DFT results

crystal, space group, system, observed, functional, remark, result
Cr8Rh, "I4/mmm, #139", "(101) surface plane, 10.8 Å slab", -, HSE, doubtful: it includes the strain energy of another functional's geometry, specific surface energy 3.36 J m⁻²
Ba3RuPd4Au4, "P2, #3", -, -, r²SCAN, -, volume per atom 21.4 Å³ per atom
Ta2Nb2Mn, "I4/mmm, #139", "neutral vacant Ta site, supercell of 25 atoms", -, optB88-vdW, -, "near-Fermi-level density of states (DOS, window half-width ≈ 0.4 eV) 1.030 states/eV per atom"
TaVRh6, "P4/mmm, #123", -, -, r²SCAN, -, "near-Fermi-level density of states (DOS, window half-width ≈ 0.4 eV) 0.600 states/eV per atom"
delafossite ScAgO2, "R-3m, #166", "(11-20) surface plane, 8.0 Å slab", "bulk ScAgO2 (R-3m): optical gap 3.8 eV (powder, diffuse reflectance)", GGA-PBEsol, -, theoretical band gap 2.19 eV
Ta2S3, P21/m, "(110) surface, 11.4 Å film", -, r²SCAN, doubtful: the gap is so narrow that the bands may be crossed or inverted, theoretical direct band gap 0.062 eV
InAl4As2Sb3, "Cm, #8", -, -, HSE, -, theoretical band gap 1.47 eV
Zr5AgSn3, "P6_3/mcm, #193", "neutral vacant Ag site, supercell of 36 atoms", -, r²SCAN+SOC, -, "near-Fermi-level density of states (DOS, window half-width ≈ 0.4 eV) 0.688 states/eV per atom"
scheelite-type CaMoO4, I41/a, "(101) surface, 14.2 Å film", -, HISS, doubtful: it includes the strain energy of another functional's geometry, specific surface energy 0.59 J m⁻²
Ca6Pd5Ag, -, "(010) slab, film thickness ~15 Å, {110}-oriented with respect to the parent cubic axes, Sr in place of the outermost Ca", -, HSE, -, theoretical band gap 0.00 eV
V3Ru, "Fm-3m, #225", -, -, HISS, -, "near-Fermi-level density of states (DOS, window half-width ≈ 0.2 eV) 0.473 states/eV per atom; average Fermi velocity 5.994 10⁵ m/s"
SnGe2Si13, Cm, "neutral Si-on-Ge antisite (next to 1 Ge, 2 Si and 1 Sn), 32-atom cell, from the pure elements", -, PET-OMat-S (machine-learned potential), -, E_form -0.02 eV
YScNb2Ge2, "P4mm, #99", "neutral vacant Ge site (next to 4 Nb, 1 Sc and 4 Y), supercell of 24 atoms", -, HSE, -, "near-Fermi-level density of states (DOS, window half-width ≈ 0.4 eV) 0.677 states/eV per atom"
HfTa2Si2, "P4/mbm, #127", "neutral Si-on-Hf antisite, vs. pure elements, 40 atoms/cell", -, HSE, doubtful: it includes the strain energy of another functional's geometry, E_form 3.40 eV
BaAuGa2, R-3m, -, -, HSE, -, theoretical band gap 0.00 eV
NaBTiO4, "I-4, #82", "In-on-B substitution, substitution level 1/5", -, vdW-DF3-opt2, doubtful: it includes the strain energy of another functional's geometry, substitution energy E_sub 3.32 eV
Cd2AlIn3O8, "R-3m, #166", -, -, r²SCAN, doubtful, hole eff. mass (directional harmonic avg.) 1.484 mₑ
KCa2O6I, "R3, #146", "neutral vacant Ca site (site 1 of 2), vs. pure elements, 40 atoms/cell", -, GGA-PBEsol, -, E_form 9.23 eV
Cs3ReO4, "I-42m, #121", "(100) surface plane, 16.8 Å slab", -, r²SCAN, -, average nearest-neighbor distance 2.257 angstrom; z_max − z_min of the slab's atomic positions 15.63 angstrom; separation of the closest pair of atoms 1.801 angstrom
K2Cd2STe2, C2/m, "neutral Te interstitial, 28-atom cell", -, mBEEF, -, theoretical widest band gap in the vicinity of the Fermi level 1.557 eV; theoretical energy gap between occupied and unoccupied states 1.557 eV
Hg4Se3S, Cm, -, -, GGA-PBEsol, -, formation energy from the elements -0.20 eV/atom
Co2AgAl4, "R3m, #160", "(11-20) surface plane, 7.0 Å slab", -, WC, -, "near-Fermi-level density of states (DOS, window half-width ≈ 0.2 eV) 0.756 states/eV per atom; spin polarization ratio near the Fermi energy -33.98 %; largest local magnetic moment (spin contribution) 1.510 μB"
Sc2CuSi3, "Fmmm, #69", -, -, r²SCAN-L, -, "near-Fermi-level density of states (DOS, window half-width ≈ 0.4 eV) 0.353 states/eV per atom"
Zr3Ta5C8, "C2/m, #12", -, -, HISS, -, "near-Fermi-level density of states (DOS, window half-width ≈ 0.4 eV) 0.208 states/eV per atom"
rhombohedral LaGaO3, R-3c, "Ta substituting for La, 1 in 8", -, PBEsol+SOC, "doubtful: the moment doesn't fit the electron count, so bands are partly filled on this k-mesh", M_tot per cell 1.815 μB; largest local magnetic moment (spin contribution) 1.132 μB; maximum absolute m_orb over all atomic sites 0.468 μB
Pd3CuGa2, "Ibam, #72", "(010) surface plane, 19.7 Å slab", -, r²SCAN, -, electron work function 4.80 eV
BaNiGa2, Cmcm, "(001) surface, 14.1 Å film", -, HSE, -, "near-Fermi-level density of states (DOS, window half-width ≈ 0.2 eV) 0.495 states/eV per atom"
Mg3N2 (trimagnesium dinitride), "R-3c, #167", "(11-20) surface plane, 5.4 Å slab", -, PBEsol+D3(BJ), -, ionization energy 2.98 eV
Ti3Pt5Ag4, "Cm, #8", -, -, r²SCAN, doubtful: it includes the strain energy of another functional's geometry, formation energy referenced to the Cmmm phases of Pt2Ag and Ti2Ag -402.1 meV per atom
PtAgO2, "P2/m, #10", -, -, MACE-MPA-0 (machine-learned potential), -, volume per atom 14.2 Å³ per atom
BaI2O6, C2/c, "La substituting for Ba, 1 in 4", -, HSE, doubtful: it includes the strain energy of another functional's geometry, substitution energy E_sub 0.36 eV
Ti2TaGe6, C222, "(001) surface, 13.5 Å film", -, r²SCAN, -, specific surface energy 1.66 J m⁻²